Calculated properties

Measurements on In0.75Ga0.25P (P63mc) find a band gap of 1.6 eV (nanostructure, 10 K, photoluminescence assigned to band-to-band emission).
Q: What does DFT (LDA) give for In3GaP4 (R3m)?
A: The computed band gap is 0.41 eV.

Q: What does PBE+D3(BJ) give for a sheet of MoSe2 (two layers, turned 180°, Se over Mo)?
A: The computed band gap is 1.10 eV.

Q: What does PBE0@PBE give for LaYO3 (P-3m1) (2 + 2 superlattice)?
A: The computed band gap is 6.47 eV.

Q: What does DFT (PBEsol) give for a 2D slab of Ce2TeI2 (two layers, parallel, I over Te)?
A: The computed band gap is 0.00 eV.

In experiments on Nb3Sn (Pm-3n), the band gap is 0 eV (A15, a metal, no gap).
Q: What does LAK give for A15 Nb3Sn?
A: The computed band gap is 0.00 eV.

Q: What does DFT (r2SCAN) give for PdCo4 (C2/m)?
A: The computed band gap is 0.00 eV.

Task: estimate the WC result for Li3PSe2S2 (Fmm2) (1 + 1 superlattice).
Answer: computed band gap 2.17 eV

Q: What does DFT (PBEsol) give for Ni2Pd2SiGe3 (Pm) (2 + 2 superlattice)?
A: The computed band gap is 0.00 eV.

Q: What does HSE06@PBE give for a 2D slab of WSe2 (remark: doubtful: the step to a band edge, which was taken from another method's bands, may not hold here)?
A: The computed band gap is 2.20 eV.

Q: What does revTPSS give for a 2D slab of ScSbSe2Te (two layers, parallel, Te over Sb)?
A: The computed band gap is 0.00 eV.

Task: estimate the PW91 result for FeCoNi (P3m1).
Answer: computed band gap 0.00 eV

Q: What does DFT (LDA) give for CaBrCl (P2_12_12) (2 + 2 superlattice)?
A: The computed band gap is 4.45 eV.